First-principles data

| compound | space group | case | method | remark | result | experimental value |
|---|---|---|---|---|---|---|
| BeSnP2 | I-42d | temperature: 300 | Boltzmann equation in PET-MAD, on a structure that the potential relaxed and DFT didn't | - | mean lattice thermal conductivity at 300 K by the Boltzmann equation in a learned potential 33.25 W/(m K); lattice thermal conductivity in its best direction at 300 K by the Boltzmann equation in a learned potential 34.39 W/(m K); lattice thermal conductivity in its worst direction at 300 K by the Boltzmann equation in a learned potential 30.97 W/(m K); ratio of the best direction's lattice thermal conductivity to the worst's at 300 K by the Boltzmann equation in a learned potential 1.11; mean lattice thermal conductivity with one isotope of each element at 300 K by the Boltzmann equation in a learned potential 38.68 W/(m K); mean width of the phonons, as a share of their frequency, at 300 K by the Boltzmann equation in a learned potential 0.30 % | - |
| ScGaO3 | C2/m | temperature: 300 | Boltzmann equation in PET-MAD, on a structure that the potential relaxed and DFT didn't | - | mean lattice thermal conductivity at 300 K by the Boltzmann equation in a learned potential 19.53 W/(m K); lattice thermal conductivity in its best direction at 300 K by the Boltzmann equation in a learned potential 28.75 W/(m K); lattice thermal conductivity in its worst direction at 300 K by the Boltzmann equation in a learned potential 13.36 W/(m K); ratio of the best direction's lattice thermal conductivity to the worst's at 300 K by the Boltzmann equation in a learned potential 2.15; mean lattice thermal conductivity with one isotope of each element at 300 K by the Boltzmann equation in a learned potential 19.71 W/(m K); mean width of the phonons, as a share of their frequency, at 300 K by the Boltzmann equation in a learned potential 1.08 % | - |
| ZrTiInN | P-3m1 | temperature: 300 | Boltzmann equation in PET-OMat, on a structure that the potential relaxed and DFT didn't | without scattering by electrons or spins; metallic, and in good metals electrons carry most of the heat; the lattice part leaves out scattering by electrons, so may be too high | mean lattice thermal conductivity at 300 K by the Boltzmann equation in a learned potential 11.50 W/(m K); lattice thermal conductivity in its best direction at 300 K by the Boltzmann equation in a learned potential 14.81 W/(m K); lattice thermal conductivity in its worst direction at 300 K by the Boltzmann equation in a learned potential 4.87 W/(m K); ratio of the best direction's lattice thermal conductivity to the worst's at 300 K by the Boltzmann equation in a learned potential 3.04; mean lattice thermal conductivity with one isotope of each element at 300 K by the Boltzmann equation in a learned potential 12.22 W/(m K); lattice thermal conductivity along a at 300 K by the Boltzmann equation in a learned potential 14.81 W/(m K) | - |
| Sc2GeTe4 | R-3m | temperature: 300 | Boltzmann equation in PET-MAD, on a structure that the potential relaxed and DFT didn't | - | mean lattice thermal conductivity at 300 K by the Boltzmann equation in a learned potential 1.63 W/(m K); mean lattice thermal conductivity with one isotope of each element at 300 K by the Boltzmann equation in a learned potential 1.64 W/(m K); mean width of the phonons, as a share of their frequency, at 300 K by the Boltzmann equation in a learned potential 3.98 %; share of the lattice thermal conductivity that is tunnelling between modes at 300 K by the Boltzmann equation in a learned potential 10.54 %; share of the heat-carrying phonons' scattering that is by four-phonon collisions at 300 K by the Boltzmann equation in a learned potential 11.5 %; free path beyond which half of the heat is carried at 300 K by the Boltzmann equation in a learned potential 31.3 nm | - |
| MgSiN2 (magnesium silicon nitride) | Pna2_1 | temperature: 300 | Boltzmann equation in PET-MAD, on a structure that the potential relaxed and DFT didn't | - | mean lattice thermal conductivity at 300 K by the Boltzmann equation in a learned potential 48.55 W/(m K); lattice thermal conductivity in its best direction at 300 K by the Boltzmann equation in a learned potential 49.79 W/(m K); lattice thermal conductivity in its worst direction at 300 K by the Boltzmann equation in a learned potential 46.28 W/(m K); ratio of the best direction's lattice thermal conductivity to the worst's at 300 K by the Boltzmann equation in a learned potential 1.08; mean lattice thermal conductivity with one isotope of each element at 300 K by the Boltzmann equation in a learned potential 50.60 W/(m K); mean width of the phonons, as a share of their frequency, at 300 K by the Boltzmann equation in a learned potential 0.50 % | - |
| α-manganese molybdate | - | temperature: 300, grain: 20 | Boltzmann equation in PET-OMat, on a structure that the potential relaxed and DFT didn't | without scattering by spins | mean lattice thermal conductivity at 300 K by the Boltzmann equation in a learned potential 1.33 W/(m K); lattice thermal conductivity in its best direction at 300 K by the Boltzmann equation in a learned potential 1.53 W/(m K); lattice thermal conductivity in its worst direction at 300 K by the Boltzmann equation in a learned potential 1.11 W/(m K); ratio of the best direction's lattice thermal conductivity to the worst's at 300 K by the Boltzmann equation in a learned potential 1.37; mean lattice thermal conductivity with one isotope of each element at 300 K by the Boltzmann equation in a learned potential 1.34 W/(m K); lattice thermal conductivity along a at 300 K by the Boltzmann equation in a learned potential 1.40 W/(m K) | - |
| FeNbO4 (iron orthoniobate) | C2/m | temperature: 300, grain: 50 | Boltzmann equation in PET-OMat, on a structure that the potential relaxed and DFT didn't | without scattering by spins | mean lattice thermal conductivity at 300 K by the Boltzmann equation in a learned potential 8.16 W/(m K); lattice thermal conductivity in its best direction at 300 K by the Boltzmann equation in a learned potential 10.59 W/(m K); lattice thermal conductivity in its worst direction at 300 K by the Boltzmann equation in a learned potential 6.78 W/(m K); ratio of the best direction's lattice thermal conductivity to the worst's at 300 K by the Boltzmann equation in a learned potential 1.56; mean lattice thermal conductivity with one isotope of each element at 300 K by the Boltzmann equation in a learned potential 8.16 W/(m K); lattice thermal conductivity along a at 300 K by the Boltzmann equation in a learned potential 7.08 W/(m K) | - |
| BeTe (beryllium telluride) | F-43m | temperature: 300 | Boltzmann equation in PET-MAD, on a structure that the potential relaxed and DFT didn't | - | mean lattice thermal conductivity at 300 K by the Boltzmann equation in a learned potential 74.67 W/(m K); lattice thermal conductivity in its best direction at 300 K by the Boltzmann equation in a learned potential 74.67 W/(m K); lattice thermal conductivity in its worst direction at 300 K by the Boltzmann equation in a learned potential 74.67 W/(m K); ratio of the best direction's lattice thermal conductivity to the worst's at 300 K by the Boltzmann equation in a learned potential 1.00; mean lattice thermal conductivity with one isotope of each element at 300 K by the Boltzmann equation in a learned potential 123.05 W/(m K); mean width of the phonons, as a share of their frequency, at 300 K by the Boltzmann equation in a learned potential 0.31 % | - |
| Nd2SnTe | I41/amd | temperature: 300 | Boltzmann equation in PET-OMat, on a structure that the potential relaxed and DFT didn't | without scattering by electrons; metallic, and in good metals electrons carry most of the heat; the lattice part leaves out scattering by electrons, so may be too high | mean lattice thermal conductivity at 300 K by the Boltzmann equation in a learned potential 17.75 W/(m K); lattice thermal conductivity in its best direction at 300 K by the Boltzmann equation in a learned potential 19.65 W/(m K); lattice thermal conductivity in its worst direction at 300 K by the Boltzmann equation in a learned potential 13.95 W/(m K); ratio of the best direction's lattice thermal conductivity to the worst's at 300 K by the Boltzmann equation in a learned potential 1.41; mean lattice thermal conductivity with one isotope of each element at 300 K by the Boltzmann equation in a learned potential 18.78 W/(m K); lattice thermal conductivity along a at 300 K by the Boltzmann equation in a learned potential 19.65 W/(m K) | - |
| ilmenite-type zinc metagermanate | - | temperature: 300 | Boltzmann equation in PET-MAD, on a structure that the potential relaxed and DFT didn't | - | mean lattice thermal conductivity at 300 K by the Boltzmann equation in a learned potential 9.16 W/(m K); lattice thermal conductivity in its best direction at 300 K by the Boltzmann equation in a learned potential 9.89 W/(m K); lattice thermal conductivity in its worst direction at 300 K by the Boltzmann equation in a learned potential 7.71 W/(m K); ratio of the best direction's lattice thermal conductivity to the worst's at 300 K by the Boltzmann equation in a learned potential 1.28; mean lattice thermal conductivity with one isotope of each element at 300 K by the Boltzmann equation in a learned potential 9.35 W/(m K); mean width of the phonons, as a share of their frequency, at 300 K by the Boltzmann equation in a learned potential 1.78 % | - |
| SrNi4O8 | R-3m | temperature: 300, grain: 50 | Boltzmann equation in PET-OMat, on a structure that the potential relaxed and DFT didn't | without scattering by spins | mean lattice thermal conductivity at 300 K by the Boltzmann equation in a learned potential 6.15 W/(m K); lattice thermal conductivity in its best direction at 300 K by the Boltzmann equation in a learned potential 7.32 W/(m K); lattice thermal conductivity in its worst direction at 300 K by the Boltzmann equation in a learned potential 3.83 W/(m K); ratio of the best direction's lattice thermal conductivity to the worst's at 300 K by the Boltzmann equation in a learned potential 1.91; mean lattice thermal conductivity with one isotope of each element at 300 K by the Boltzmann equation in a learned potential 6.25 W/(m K); lattice thermal conductivity along a at 300 K by the Boltzmann equation in a learned potential 7.32 W/(m K) | - |
| AgIn2PS2 | I-4m2 | temperature: 300 | Boltzmann equation in PET-MAD, on a structure that the potential relaxed and DFT didn't | - | mean lattice thermal conductivity at 300 K by the Boltzmann equation in a learned potential 1.28 W/(m K); lattice thermal conductivity in its best direction at 300 K by the Boltzmann equation in a learned potential 1.61 W/(m K); lattice thermal conductivity in its worst direction at 300 K by the Boltzmann equation in a learned potential 0.61 W/(m K); ratio of the best direction's lattice thermal conductivity to the worst's at 300 K by the Boltzmann equation in a learned potential 2.62; mean lattice thermal conductivity with one isotope of each element at 300 K by the Boltzmann equation in a learned potential 1.28 W/(m K); mean width of the phonons, as a share of their frequency, at 300 K by the Boltzmann equation in a learned potential 3.74 % | - |
| orthorhombic CaTiO3 | Pnma | temperature: 300 | Boltzmann equation in PET-MAD, on a structure that the potential relaxed and DFT didn't | - | mean lattice thermal conductivity at 300 K by the Boltzmann equation in a learned potential 4.49 W/(m K); lattice thermal conductivity in its best direction at 300 K by the Boltzmann equation in a learned potential 4.72 W/(m K); lattice thermal conductivity in its worst direction at 300 K by the Boltzmann equation in a learned potential 4.19 W/(m K); ratio of the best direction's lattice thermal conductivity to the worst's at 300 K by the Boltzmann equation in a learned potential 1.13; mean lattice thermal conductivity with one isotope of each element at 300 K by the Boltzmann equation in a learned potential 4.50 W/(m K); mean width of the phonons, as a share of their frequency, at 300 K by the Boltzmann equation in a learned potential 4.52 % | thermal conductivity 0.0439 W/(cm K) (335.2 K) |
| Cu2ZnGeTe4 | I-42m | temperature: 300 | Boltzmann equation in PET-MAD, on a structure that the potential relaxed and DFT didn't | - | mean lattice thermal conductivity at 300 K by the Boltzmann equation in a learned potential 11.07 W/(m K); lattice thermal conductivity in its best direction at 300 K by the Boltzmann equation in a learned potential 11.26 W/(m K); lattice thermal conductivity in its worst direction at 300 K by the Boltzmann equation in a learned potential 10.69 W/(m K); ratio of the best direction's lattice thermal conductivity to the worst's at 300 K by the Boltzmann equation in a learned potential 1.05; mean lattice thermal conductivity with one isotope of each element at 300 K by the Boltzmann equation in a learned potential 11.38 W/(m K); mean width of the phonons, as a share of their frequency, at 300 K by the Boltzmann equation in a learned potential 1.21 % | thermal conductivity 3.8 W/(m K) (295 K, less the electrons' part, room-temperature lattice conductivity) |
| ThHf2N4 | Pnma | temperature: 300 | Boltzmann equation in PET-MAD, on a structure that the potential relaxed and DFT didn't | - | mean lattice thermal conductivity at 300 K by the Boltzmann equation in a learned potential 6.63 W/(m K); lattice thermal conductivity in its best direction at 300 K by the Boltzmann equation in a learned potential 10.35 W/(m K); lattice thermal conductivity in its worst direction at 300 K by the Boltzmann equation in a learned potential 4.66 W/(m K); ratio of the best direction's lattice thermal conductivity to the worst's at 300 K by the Boltzmann equation in a learned potential 2.22; mean lattice thermal conductivity with one isotope of each element at 300 K by the Boltzmann equation in a learned potential 6.65 W/(m K); mean width of the phonons, as a share of their frequency, at 300 K by the Boltzmann equation in a learned potential 1.89 % | - |
| CuHg2GaS4 | I-4 | temperature: 300 | Boltzmann equation in PET-MAD, on a structure that the potential relaxed and DFT didn't | - | mean lattice thermal conductivity at 300 K by the Boltzmann equation in a learned potential 0.71 W/(m K); lattice thermal conductivity in its best direction at 300 K by the Boltzmann equation in a learned potential 0.73 W/(m K); lattice thermal conductivity in its worst direction at 300 K by the Boltzmann equation in a learned potential 0.66 W/(m K); ratio of the best direction's lattice thermal conductivity to the worst's at 300 K by the Boltzmann equation in a learned potential 1.11; mean lattice thermal conductivity with one isotope of each element at 300 K by the Boltzmann equation in a learned potential 0.71 W/(m K); mean width of the phonons, as a share of their frequency, at 300 K by the Boltzmann equation in a learned potential 5.35 % | - |